First-principles data

TbLiAs [P4/nmm] was studied in PBE, where its ΔH_f equals -1.02 eV atom⁻¹.

As measured, NiFeTi2 (alloy, Pm-3m) has a formation enthalpy of -136.8 kJ/mol (300 K, solution calorimetry in liquid Al). NiFeTi2 [P4/mmm] was studied in r2SCAN, where its ΔH_f equals -0.29 eV atom⁻¹.

Within PBE, Co7NbCe [R-3m] is found to have a ΔH_f of -0.12 eV atom⁻¹.

Within r2SCAN, IrOsSbTe3 [P21] is found to have a ΔH_f of -0.29 eV atom⁻¹.

Ni4CaB [P6/mmm] was studied in PBE, where its ΔH_f equals -0.31 eV atom⁻¹.

Bi6Mg5Pr2Li3 [R3m] was studied in r2SCAN, where its ΔH_f equals -0.55 eV atom⁻¹.

TlAsO3 [P-31c] was studied in r2SCAN+rVV10, where its ΔH_f equals -1.29 eV atom⁻¹.

LiAsO2 [C2/c] was studied in r2SCAN, where its ΔH_f equals -1.71 eV atom⁻¹.

In the lab, HfTiO4 (orthorhombic alpha-PbO2 type, disordered, Pbcn) shows a formation enthalpy of -2034 kJ/mol, or -3.513 eV/atom (powder, 298 K, oxide-melt solution calorimetry with tabulated oxide enthalpies). ordered Hf0.5Ti0.5O2 [P-4m2] was studied in HSE06, where its ΔH_f equals -3.26 eV atom⁻¹.

Ag2ScSi2 [I4/mmm] (without spin polarization) was studied in r2SCAN, where its ΔH_f equals -0.25 eV atom⁻¹.

Measurements on MoB2 (hexagonal, P6/mmm) find a formation enthalpy of -96.3 kJ/mol (298 K). MoB2 [P63/mmc] was studied in r2SCAN, where its ΔH_f equals -0.45 eV atom⁻¹.

Within r2SCAN+U, FeLaPbBaO6 [P21] is found to have a ΔH_f of -2.38 eV atom⁻¹.

As measured, CrNa2O4 (Cmcm) has a formation enthalpy of -1342.2 kJ/mol (298 K). Within PBE+U, orthorhombic CrNa2O4 [Cmcm] is found to have a ΔH_f of -2.02 eV atom⁻¹.

Experimentally, UO3 (phase not stated) has a formation enthalpy of -302 kcal/mol (298 K). UO3 [Pnma] (no spin) was studied in r2SCAN, where its ΔH_f equals -3.23 eV atom⁻¹.

Within r2SCAN, CrLiSe2 [P63mc] is found to have a ΔH_f of -1.11 eV atom⁻¹.

Within r2SCAN, Al4HoTb [F-43m] is found to have a ΔH_f of -0.58 eV atom⁻¹.

Within r2SCAN+rVV10, ScSeBr [Pmmn] is found to have a ΔH_f of -1.96 eV atom⁻¹.

Li2ZnGeO4 [I-4] was studied in HSE06, where its ΔH_f equals -1.94 eV atom⁻¹.

Within r2SCAN, Li2WTcO6 [R3] is found to have a ΔH_f of -2.16 eV atom⁻¹.

Within r2SCAN, antiperovskite K3OBr is found to have a ΔH_f of -1.50 eV atom⁻¹.

Within HSE06, BiAlIrO6 [P312] is found to have a ΔH_f of -1.40 eV atom⁻¹.

CoCs4O2Te [Cmmm] was studied in r2SCAN, where its ΔH_f equals -1.25 eV atom⁻¹.

Within r2SCAN, Ga2Cs2GeSb4 [Ibam] is found to have a ΔH_f of -0.36 eV atom⁻¹.

Within r2SCAN, CoLi3O3 [P1] is found to have a ΔH_f of -1.76 eV atom⁻¹.